NiAl in R-3m (+1.5% biaxial strain in the (0001) plane) was studied in MEAM (force field), where its volume equals 13.0 Å³/atom. In experiments on unstrained NiAl (Pm-3m), the volume is 11.96 Å³/atom (diffraction).
CaBi2SnO6 in R-3 (+0.75% biaxial strain in the (0001) plane) was studied in AM05, where its electron effective mass equals 0.59 m_e.